First-principles data

| formula | symmetry | system | method | remark | magnetic moment [Bohr magnetons per atom] | observed |
|---|---|---|---|---|---|---|
| VZrS4 | P-6m2 | +1% biaxial strain in the (0001) plane, other dimensions held | DFT (LDA) | - | 0.1 | - |
| RuTiCa2O6 | I4/m | - | DFT-HSE06 | - | 0.2 | - |
| Hg2MnS3 | I-4m2 | +0.5% biaxial strain in the (100) plane | DFT-PBE | - | 0.0 | - |
| FeNi | C2/m | - | DFT (LDA) | - | 1.6 | Fe0.5Ni0.5 (alloy, Fm-3m): saturation moment per atom = 1.69 μB (experimental value quoted from Swartzendruber et al.) |
| CrBr2 | C2/m | at 3 GPa | rVV10 | not the ground state | 1.3 | - |
| RuSr2O2S2 | I4/mmm | -1.5% biaxial strain in the (110) plane | WC | - | 0.3 | - |
| NiPtCoCu | Pmmm | -1.5% biaxial strain in the (100) plane | DFT-PBE | - | 0.6 | - |
| Ni4Co2FeMn | Pmm2 | +1% biaxial strain in the (010) plane | rSCAN | - | 1.6 | - |
| NiPdCoFe | Pmmm | - | BLYP | - | 1.4 | Fe0.25Co0.25Ni0.25Pd0.25 (alloy, Fm-3m): saturation moment per atom = 1.458 μB (50 K, isothermal magnetization curve) |
| CoRu | R-3m | - | DFT-PBEsol | not the ground state; doubtful | 0.4 | - |
| BaZrNi10 | P6/mmm | - | DFT-PBE | - | 0.3 | - |
| KGdSeTe | R3m | +0.75% biaxial strain in the (0001) plane | DFT-PBE | - | 1.8 | - |